{"formula": "Pd2AgLi", "sg": "Fm-3m", "xc": "PBEsol", "remark": "doubtful", "N(E) within ~0.2 eV of E_F [states/eV per atom]": 0.362}
{"formula": "PtRuMn2As2", "sg": "No. 31", "xc": "MACE-MPA-0 (machine-learned potential)", "ΔE_f [eV/atom]": -0.23}
{"formula": "GeSiO4", "sg": "Pmn21", "xc": "PBEsol", "lattice parameter a [Å]": 2.785, "unit-cell edge length b [Å]": 8.649, "c [Å]": 4.301, "ρ_calc [g cm⁻³]": 5.281, "mean distance to the closest neighbouring atom [Å]": 1.814}
{"formula": "Al2NiCo", "sg": "No. 123", "case": "under 6 GPa pressure", "xc": "PET-OMAD-S (machine-learned potential)", "lowest zone-center optical phonon frequency (negative if imaginary) [cm-1]": 194.1}
{"formula": "HgPbSeTe", "sg": "No. 186", "case": "ε_biax = +2.4% in the (0001) plane", "xc": "LDA", "calculated smallest direct gap [eV]": 0.485}
{"formula": "Y3SbTe6", "case": "sheet", "xc": "HSE06", "calculated band-gap energy [eV]": 1.70}
{"formula": "α-quartz silicon dioxide", "sg": "No. 154", "case": "ε_biax = +1.6% in the (0001) plane", "experimental value": "unstrained SiO2 (P42/mnm): optical gap = 8.75 eV (single crystal, 290 K, optical absorption threshold)", "xc": "PW91", "calculated smallest direct gap [eV]": 6.419}
{"formula": "TiZrN2", "sg": "No. 123", "xc": "PBE", "ΔE_f [eV/atom]": -1.75}
{"formula": "Ta3CN2", "sg": "No. 12", "case": "-1% [100] uniaxial strain", "xc": "PBEsol", "N(E) within ~0.4 eV of E_F [states/eV per atom]": 0.373, "energy relative to the unstrained structure [meV per atom]": 1.337, "uniaxial stress (tension positive) [GPa]": -3.812}
{"formula": "brucite-type H2CdO2", "case": "-2.4% equibiaxial strain in (0001), other strain components zero", "xc": "PBE+D3(BJ)", "static dielectric constant ε_0": 8.2}
{"formula": "Ti2HfBa3O9", "sg": "No. 65", "case": "-2% [100] uniaxial strain", "xc": "PBE", "energy relative to the unstrained structure [meV per atom]": 4.780, "uniaxial stress (tension positive) [GPa]": -5.466}
{"formula": "AlInO3", "sg": "No. 194", "case": "ε_biax = -0.5% in the (0001) plane", "xc": "PBEsol", "static dielectric constant ε_0": 10.2}
{"formula": "baddeleyite-type hafnium dioxide", "case": "+3% [010] uniaxial strain", "xc": "PBE", "electron band mass [m_e]": 1.14}
{"formula": "GeO (germanium(II) oxide)", "sg": "No. 129", "xc": "rev-vdW-DF2", "volume [Å^3/atom]": 14.3}
{"formula": "cubic SbRb3", "sg": "No. 225", "xc": "PBE", "harmonic mean of the directional hole effective masses [m_e]": 0.885}
{"formula": "TeO2Se", "sg": "P4/mmm", "xc": "SCAN", "remark": "doubtful: it includes the strain energy of another functional's geometry", "ΔE_f [eV/atom]": -0.15}